{"compound": "Ga5AlP6", "space_group": "Cm", "system": "+1.5% biaxial strain in the (001) plane", "method": "HSE06@PBE", "computed lowest direct bandgap [eV]": 2.062}
{"compound": "CuAu-ordered CuInS2", "space_group": "P-4m2", "method": "PBEsol", "mean atomic volume [Å3/atom]": 20.8, "lab value": "CuInS2 (I-42d): volume 21.22 Å³/atom (diffraction)"}
{"compound": "HfNb2VC4", "space_group": "R3m", "method": "PBE", "DOS near EF (about ±0.2 eV) [states/eV per atom]": 0.416}
{"compound": "SrCeO3", "space_group": "P3m1", "method": "PBEsol", "computed lowest direct bandgap [eV]": 2.033}